Calculated properties

[DFT-HSE06] AuPO4 (C2/c): computed VBM–CBM gap = 3.6 eV
[the RPA on formation and cohesion (on PBEsol's orbitals)] monoclinic Ga2S3: RPA energy of formation ΔE_f = -0.82 eV atom⁻¹, cohesive energy E_coh from ACFDT-RPA = 3.49 eV atom⁻¹ [observed: formation enthalpy -516 kJ/mol, or -1.07 eV/atom (298 K, thermochemical tables), cohesive energy 3.92 eV per atom (heats of formation)]
[HSEsol] Rb2PtTe2 (Immm, no. 71): net spin moment = 0.0 μB/atom
[DFT-r2SCAN] Li3ScBi2 (P-3m1, no. 164): crystal density = 6.34 g/cm3, energy relative to competing phases = 9 meV per atom, crystal binding energy relative to isolated atoms = 2.91 eV atom⁻¹, DOS at the Fermi level = 0.083 per eV per atom